At the DFT-LDA level, a sheet of NbSe2 (P63/mmc) (4 layers) shows an electron work function of 5.87 eV. In the lab, NbSe2 (P63/mmc) shows a work function of 5.9 eV.

According to HSE03, I on the Se site (I_Se) (next to 1 Bi and 2 Sb) in a sheet of BiSbSe₂Te (1 in 8) (remark: doubtful) has an electron work function of 4.52 eV.

At the DFT (PBE) level, the BaN₂(010) surface (C2/c, No. 15) (6.5 Å film) shows an electron work function of 1.89 eV.

According to DFT (PBEsol), the NbCrN(100) surface (P4/nmm, No. 129) (7.5 Å film) (remark: doubtful: the cells may be in different spin or electronic states, so their differences needn't come from the stated change) has an electron work function of 4.00 eV.

According to r2SCAN+rVV10, the AuCu3-type LuGa₃(111) surface (9.6 Å film) has an electron work function of 4.19 eV.

At the DFT (PBE) level, the NiH(001) surface (Fm-3m, No. 225) (11.2 Å film) shows an electron work function of 4.80 eV.

At the AM05 level, the GeNiSi(110) surface (F-43m, No. 216) (4.0 Å film) shows an electron work function of 4.41 eV.

According to r2SCAN+rVV10, a (100) film of Pt₂GeSi (about 10 Å thick ({110} on the underlying tetragonal axes), with Pb for the outermost Ge) has an electron work function of 3.94 eV.

At the DFT (r2SCAN) level, the AuLiGa(110) surface (F-43m, No. 216) (6.4 Å film) shows an electron work function of 3.61 eV.

According to DFT (r2SCAN), the HfVSi(100) surface (P4/nmm, No. 129) (9.1 Å film) has an electron work function of 4.15 eV.

At the vdW-DF2 level, a sheet of AlIn3Sb2Bi2 (Fmm2) (1 layer) (remark: doubtful) shows an electron work function of 4.19 eV.

At the DFT (r2SCAN) level, the Au₂InGa₂(0001) surface (P6₃/mmc, No. 194) (13.2 Å film) shows an electron work function of 4.19 eV.